Computed values

SrAlO3 (space group Pm-3m) | AM05 | mean atomic volume: 11.0 A^3/atom
MoPt2-type Ni2Cr | HSE06 hybrid DFT | mean atomic volume: 10.5 A^3/atom
ZnMg2N2 (space group I4/mmm, #139), +2% [100] uniaxial strain | vdW-DF-C09 | mean atomic volume: 12.2 A^3/atom
SnGaAlMgAs4 (space group I-4, #82) | TM | mean atomic volume: 24.7 A^3/atom
ZnPtSc (space group P-62m, #189) | HSE06 hybrid DFT | mean atomic volume: 17.5 A^3/atom
SnPb3STe3 (space group Pmm2) | N12 | mean atomic volume: 32.1 A^3/atom
hexagonal Li3P | DFT-LDA | mean atomic volume: 13.9 A^3/atom; vs observed: volume = 14.63 Å³/atom (167 K, diffraction)
Cu2LaMg (space group Fm-3m, #225), +1.2% (111) biaxial strain | r2SCAN meta-GGA | mean atomic volume: 20.4 A^3/atom
B1 TaC | DFT-LDA | mean atomic volume: 10.8 A^3/atom; vs observed: volume = 11.04 Å³/atom (diffraction)
BaSbAs (space group Amm2, #38) | rMS-RPBEl | mean atomic volume: 33.0 A^3/atom
AlSiSe (space group R-3m) | rVV10 | mean atomic volume: 24.1 A^3/atom
CuMoVTi (space group F-43m, #216) | SCAN | mean atomic volume: 14.1 A^3/atom
TaScO4 (space group Cmmm, #65) | GGA-PBEsol | mean atomic volume: 11.8 A^3/atom
calcite CaCO3 (space group R-3c), at 7.5 GPa | GGA-PBEsol | mean atomic volume: 11.2 A^3/atom; vs observed: CaCO3 (R-3c) at ambient pressure: volume = 12.27 Å³/atom (diffraction)
Ba2Zn2SiGe (space group P-6m2) | PBEsol+D3 | mean atomic volume: 25.7 A^3/atom
V2HfBaO8 (space group P-3m1, #164) | HSE06 hybrid DFT | mean atomic volume: 16.6 A^3/atom
PbHgF6 (space group R-3, #148) | r2SCAN meta-GGA (remark: doubtful: two programs disagree under PBEsol) | mean atomic volume: 16.0 A^3/atom
BiSc6Sb2S3 (space group C2/m, #12) | AM05 | mean atomic volume: 20.8 A^3/atom
Mo2GaC MAX phase (space group P63/mmc), +1% biaxial strain in the (0001) plane | DFT-LDA | mean atomic volume: 12.9 A^3/atom
IrPtGe (space group P-62m) | SevenNet-l3i5 (machine-learned potential) | mean atomic volume: 15.4 A^3/atom
GaBa2O3Cl (space group P4/nmm, #129) | MACE-MPA-0 (machine-learned potential) | mean atomic volume: 18.5 A^3/atom
Ni3S2 (space group R32) | TM | mean atomic volume: 12.9 A^3/atom; vs observed: volume = 13.60 Å³/atom (diffraction)
In2Ni (space group Fm-3m, #225) | HSE06 hybrid DFT | mean atomic volume: 19.6 A^3/atom
CdTlAsSe (space group R3m) | WC | mean atomic volume: 29.2 A^3/atom